SiO2 (Imma), -0.8% biaxial strain in the (100) plane
functional: HSE06@PBE
calculated E<sub>g</sub>: 7.16 eV
observed: unstrained SiO2 (amorphous): band gap = 8.8 eV (photoconductivity threshold taken as the gap)

tantalum niobium selenide (Ta<sub>3</sub>NbSe<sub>8</sub>), free-standing 2D crystal
functional: DFT-LDA
calculated E<sub>g</sub>: 0.00 eV

HZO (HfZrO<sub>4</sub>) (P-4m2, tetragonal), +2% uniaxial strain along [100]
functional: GW (G0W0 from PBE)
calculated E<sub>g</sub>: 5.74 eV

CrNbO4 (Cmmm), spins alternating (010) planes
functional: r2SCAN meta-GGA
calculated E<sub>g</sub>: 0.49 eV
observed: CrNbO4 (alloy, P42/mnm): band gap = 2.39 eV (UV-vis diffuse reflectance)

aluminum indium nitride (AlInN<sub>2</sub>) (P4/mmm, tetragonal)
functional: GW (G0W0 from PBE)
calculated E<sub>g</sub>: 2.06 eV
observed: Al0.5In0.5N (alloy, wurtzite, P63mc): optical gap = 2.56 eV (film, sputtered on sapphire, degenerate n-type 10^20-10^21 cm-3, Burstein-Moss shifted)

yttrium metaborate (YB<sub>3</sub>O<sub>6</sub>) (Ibam, orthorhombic)
functional: DFT-LDA
calculated E<sub>g</sub>: 4.76 eV

SiSb<sub>2</sub>O<sub>7</sub> (P6<sub>3</sub>/m, hexagonal)
functional: DFT (PBE)
calculated E<sub>g</sub>: 1.77 eV

CdZnGe2O6 (R3)
functional: DFT (PBEsol)
calculated E<sub>g</sub>: 1.91 eV

RePtS2Te2 (Imm2), -2% biaxial strain in the (100) plane
functional: DFT (PBEsol)
calculated E<sub>g</sub>: 0.00 eV

TiSiO4 (Cmmm)
functional: PBE0
calculated E<sub>g</sub>: 3.42 eV

wurtzite SiGe
functional: GW (G0W0 from PBEsol)
calculated E<sub>g</sub>: 0.85 eV
observed: Si0.5Ge0.5 (alloy, amorphous): optical gap = 1.45 eV (film, hydrogenated a-Si,Ge:H, about 50 at.% Ge, glow discharge, Tauc plot)

CZTS (Cu<sub>2</sub>ZnSnS<sub>4</sub>) (I-4, tetragonal), +1% biaxial strain in the (001) plane
functional: PBE+D3(BJ)
calculated E<sub>g</sub>: 0.16 eV

Ba2ZrSnO6 (P4/mmm), at 8 GPa, started as P4/mmm
functional: HSE06@PBE
calculated E<sub>g</sub>: 5.83 eV
observed: BaZr0.5Sn0.5O3 (alloy, Pm-3m) at ambient pressure: band gap = 4.2 eV (UV-vis diffuse reflectance at room temperature)

tin dioxide (SnO<sub>2</sub>) (P3<sub>2</sub>21, trigonal)
functional: rSCAN
calculated E<sub>g</sub>: 2.37 eV
observed: SnO2 (P42/mnm): band gap = 3.6 eV (300 K, optical)

tungsten disulfide (WS<sub>2</sub>) (P6<sub>3</sub>/mmc, hexagonal), +3% biaxial strain in the (0001) plane
functional: r2SCAN meta-GGA
calculated E<sub>g</sub>: 0.68 eV
observed: unstrained WS2 (P63/mmc): band gap = 1.4 eV (indirect, bulk)

w-BN (P63mc), +3% uniaxial strain along [11-20], other dimensions held
functional: DFT (PBE)
calculated E<sub>g</sub>: 5.20 eV
observed: unstrained BN (h-BN, P63/mmc): band gap = 6.1 eV

Pt<sub>2</sub>CuHg intermetallic (Fm-3m, cubic)
functional: WC
calculated E<sub>g</sub>: 0.00 eV

pyrochlore lanthanum dititanate (Fd-3m, cubic), +1.5% uniaxial strain along [110]
functional: HSE06 hybrid DFT
calculated E<sub>g</sub>: 4.26 eV
observed: unstrained La2Ti2O7 (monoclinic perovskite, P21): band gap = 3.8 eV

SiHfSe<sub>4</sub> (Cmmm, orthorhombic)
functional: DFT (PBEsol)
calculated E<sub>g</sub>: 0.00 eV

anatase HfO2 (I41/amd), +1% biaxial strain in the (001) plane, other dimensions held
functional: HSE06@PBE
calculated E<sub>g</sub>: 6.20 eV
observed: unstrained HfO2 (phase not stated): band gap = 5.68 eV

In2Ga2Se3Te (Fmm2)
functional: HSE03
remark: doubtful: the step to a band edge, which was taken from another method's bands, may not hold here
calculated E<sub>g</sub>: 0.00 eV

hafnium tin sulfide (HfSnS<sub>4</sub>) (P-3m1, trigonal)
functional: rev-vdW-DF2
calculated E<sub>g</sub>: 0.92 eV

lithium strontium aluminum telluride (Li<sub>3</sub>SrAlTe<sub>4</sub>) (P-43m, cubic), +1% biaxial strain in the (001) plane
functional: HSEsol
calculated E<sub>g</sub>: 2.08 eV

Ruddlesden-Popper barium orthostannate
functional: PBE0@PBE
calculated E<sub>g</sub>: 5.13 eV

BiSbSeTe<sub>2</sub>, free-standing 2D crystal
functional: DFT (PBEsol)
calculated E<sub>g</sub>: 0.67 eV

lead mercury sulfide (PbHgS<sub>2</sub>) (P3m1, trigonal), on the lattice of PbHgSe2
functional: r²SCAN+rVV10
calculated E<sub>g</sub>: 0.75 eV

palladium disulfide (PdS<sub>2</sub>) (P6<sub>3</sub>/mmc, hexagonal)
functional: DFT (PBE)
calculated E<sub>g</sub>: 0.00 eV
observed: PdS2 (Pbca): band gap = 0.7 eV

AuAlBr4 (R-3m)
functional: r2SCAN meta-GGA
calculated E<sub>g</sub>: 0.00 eV

CuF2 (Pbca), +0.5% uniaxial strain along [100]
functional: HSEsol
calculated E<sub>g</sub>: 4.74 eV

Te<sub>3</sub>MoO<sub>12</sub> (P4, tetragonal), on the lattice of W3MoO12
functional: r2SCAN meta-GGA
calculated E<sub>g</sub>: 0.51 eV

tungsten molybdenum rhenium sulfide (W<sub>2</sub>MoReS<sub>8</sub>) (P-6m2, hexagonal)
functional: HSE03
calculated E<sub>g</sub>: 0.00 eV

Ta3W4Ag (Pm), +1% uniaxial strain along [010]
functional: DFT (PBEsol)
calculated E<sub>g</sub>: 0.00 eV